First-principles data

Calculations on Au3W (P63/mmc) with rev-vdW-DF2 yield a computed band gap E_g of 0.0 eV. With mBEEF, we obtain for AlAgScLi (F-43m) a computed band gap E_g of 0.0 eV. Calculations on Al2Ru (Cmcm) with PBEsol+DMFT yield a computed band gap E_g of 0.0 eV. Experimentally, Al2Ru (Fddd) has a band gap of 0.3 eV (polycrystal, 95% dense, Arrhenius fit of resistivity above 500 K). Calculations on CuRhZrSc (F-43m) (3 GPa) with HSE06 yield a computed band gap E_g of 0.0 eV. Calculations on Al3NPSb (P3m1) with HSE06 yield a computed band gap E_g of 0.0 eV. With r2SCAN, we obtain for MgAl2O4 spinel (Fd-3m) (-2.4% biaxial strain in the (111) plane) a computed band gap E_g of 6.5 eV. Calculations on KInC2O6 (R-3) (+1.6% biaxial strain in the (0001) plane) with evGW0@r2SCAN yield a computed band gap E_g of 6.8 eV. With HISS, we obtain for MgCs2I4 (I4/mmm) a computed band gap E_g of 4.0 eV. Calculations on Al4P2AsSb (Pmm2) with HSE06 yield a computed band gap E_g of 1.1 eV. With LDA, we obtain for Pb2RbCsCl6 (Pmn21) a computed band gap E_g of 3.0 eV. Calculations on PdRuSi (F-43m) with HSE06 yield a computed band gap E_g of 0.0 eV. With HSE06, we obtain for HgTa5 (P4/mmm) (using the Zr5Hg cell parameters) a computed band gap E_g of 0.0 eV.